Calculated properties

crystal, space group, system, functional, result, lab value
CaCl2-type CaBr2, Pnnm, -, r2SCAN+rVV10, shear modulus 12 GPa; Young's modulus 31 GPa, -
(112) Ti4NbIn3 surface, I4/mmm, -, DFT (r2SCAN), work function 4.03 eV, -
Y4TeS2, R-3m, -, r2SCAN+D4, theoretical band gap 0.00 eV, -
Ba24CrHf5O36, P-1, -, DFT (r2SCAN), density 6.69 g/cm³; energy above competing phases 65 meV/atom; cohesive energy 5.87 eV/atom, -
Zn3Ta2O8, C2/c, -, hybrid DFT (HSE06), theoretical band gap 5.52 eV, "band gap 4.5 eV (powder, UV-Vis diffuse reflectance)"
NaTlS3, Cm, -, r2SCAN+rVV10, volume 25.2 Å³/atom, -
MgGa2SiN4, Pmn21, face: (1 0 1), "r2SCAN, with faces that a learned potential relaxed and DFT didn't", "formation energy of a 5 nm particle, from slabs that a learned potential relaxed and DFT didn't -0.794 eV per atom", -
In2GaP3, I-4m2, -, hybrid DFT (HSE06), theoretical least direct gap 1.65 eV; theoretical band gap with spin-orbit coupling 1.62 eV, -
VSbO5, C2/c, -, r2SCAN+U, bulk modulus 58 GPa, -
Cd7ZnTe8, F-43m, -, QSGW with the vertex, band gap by QSGW with the vertex 1.96 eV, -
(10-16) YPd2Al surface, P63/mmc, -, DFT (r2SCAN), surface energy 1.42 J/m2, -
SrZn, Pnma, -, DFT (r2SCAN), formation energy -0.21 eV/atom, -
Mg4ZnSe5, R3m, -, r2SCAN+rVV10, volume 25.2 Å³/atom, -
Ca4Rh7Bi6, Im-3m, -, DFT (r2SCAN), formation energy -0.56 eV/atom, -
Sn7RuW8O32, C2, -, DFT (r2SCAN), density 7.37 g/cm³; energy above competing phases 89 meV/atom; cohesive energy 5.78 eV/atom, -
W15Mo16Fe, F-43m, -, DFT (PBEsol), density 14.66 g/cm³; energy above competing phases 35 meV/atom; states at Fermi level 0.49 per eV per atom, -